First-principles data

Formula; Space group; Case; Functional; Result; experimental value
KBa2Nb2MoO9; Cmcm; -; r2SCAN meta-GGA; "modulus of elasticity in shear 107 GPa; Young's modulus (Y) 267 GPa"; -
hexagonal PtHf₄N₃; P6₃/mmc; -; DFT (PBEsol); magnetic moment 0.00 μ_B/atom; -
orthorhombic LaCoO₃; Pnma; -; r²SCAN+U; volume 11.9 Å^3/atom; LaCoO3 (Pm-3m): volume 11.15 Å³/atom (diffraction)
Ca2ZrO3; Pm; -; r2SCAN meta-GGA; "density 4.28 g/cm³; energy above the lowest-energy combination of other phases 43 meV/atom; cohesive energy 6.14 eV/atom; total DOS at the Fermi energy 0.06 per eV per atom"; -
orthorhombic RePdP₂; Pnnm; -; r²SCAN+rVV10; E_form -0.34 eV/atom; -
tetragonal Ta₂NbFe₄Al; P4/mmm; -; r2SCAN meta-GGA; E_form -0.10 eV/atom; -
LiCr5Si8O24; C2; -; r²SCAN+U+rVV10; "density 3.60 g/cm³; energy above the lowest-energy combination of other phases 71 meV/atom"; -
cubic Mn₂₀Al₃C₆; Fm-3m; double counting: fixed, bands: r2scan, kelvin: 600; r²SCAN+DMFT at 600 K with a fixed double counting, paramagnetic; "DMFT-calculated electronic gap of the paramagnet 0.0 eV; maximum persistent local moment μ_loc (one Cartesian component, paramagnetic DMFT) 1.21 Bohr magnetons; largest equal-time local moment ⟨m_z²⟩^(1/2) from dynamical mean-field theory (DMFT) 2.32 Bohr magnetons"; -
cubic MnN; F-43m; double counting: fixed, bands: pbesol, kelvin: 600; PBEsol+DMFT at 600 K with a fixed double counting, paramagnetic; "DMFT-calculated electronic gap of the paramagnet 0.0 eV; maximum persistent local moment μ_loc (one Cartesian component, paramagnetic DMFT) 2.56 Bohr magnetons; largest equal-time local moment ⟨m_z²⟩^(1/2) from dynamical mean-field theory (DMFT) 3.08 Bohr magnetons"; -
rhombohedral CoPtGa₂O₆; R3; -; r²SCAN+U; magnetic moment 0.00 μ_B/atom; -
orthorhombic CrThS₃(100) slab; Pnma; -; r²SCAN+rVV10; workfunction 4.82 eV; -
cubic MnCoIrSi; F-43m; -; r2SCAN meta-GGA; volume 12.4 Å^3/atom; -